Q: What does DFT-r2SCAN give for wurtzite InP [P6₃mc, hexagonal]?
A: The cell volume per atom is 26 Å3/atom.
As measured, InP (F-43m) has a volume of 25.41 Å³/atom (diffraction).

Q: What does PET-OMAD-S (machine-learned potential) give for As₂Ga₄PSb [P4̄2m, tetragonal] ((001) in-plane biaxial strain of +2%)?
A: The cell volume per atom is 24 Å3/atom.

Task: estimate the DFT (LDA) result for L12 Ag₃Mg [Pm3̄m, cubic].
Answer: cell volume per atom 16 Å3/atom
In the lab, Ag3Mg (Pm-3m) shows a volume of 17.34 Å³/atom (diffraction).

Q: What does DFT-PBE give for PbCl2 [P42/mnm]?
A: The cell volume per atom is 34 Å3/atom.
Experimentally, PbCl2 (Pnma) has a volume of 25.91 Å³/atom (diffraction).